Computed values

* WSc2O6 in P2_1/c, No. 14: DFT-r2SCAN shear modulus 58 GPa, Young's modulus 148 GPa
* Ga11NiBi12O48 in Cmmm, No. 65: DFT-HSE06 volume 11.6 Å³ per atom
* Zr2B2C in R-3m, No. 166, (01-15) slab: DFT-r2SCAN surface energy 2.29 J/m²
* LiPd2Al in I4/mmm: r2SCAN+rVV10 net moment 0.00 μB per atom
* epsilon-bismuth trioxide in Pccn, No. 56: DFT-PBEsol volume 17.6 Å³ per atom [lab value: volume 17.62 Å³/atom (293 K, diffraction)]
* TeSO5 in P-1: r2SCAN+rVV10 volume 13.3 Å³ per atom
* NbTi3C4 in Pm-3m, No. 221: DFT-r2SCAN energy of formation -0.92 eV per atom
* Pb2Ta7C6 in P-3m1, No. 164: DFT-r2SCAN density 13.63 g/cm³, energy above competing phases 81 meV/atom, cohesive energy 7.67 eV/atom, states at Fermi level 0.29 per eV per atom
* CuY2KSe4 in Cmcm, No. 63: r2SCAN+rVV10 bulk modulus 51 GPa
* SrPbYTaO6 in R3: DFT-r2SCAN volume 14.4 Å³ per atom
* V2Ga2In2O11 in P321, No. 150: G0W0@r2SCAN calculated band gap by G0W0 5.10 eV
* NiAs-type cobalt monoarsenide: DFT-r2SCAN largest atomic moment 0.52 μB, magnetisation 0.00 T, size of the spin polarisation at Fermi level 0.00 %, lead of parallel spins over the best other order -5 meV per magnetic atom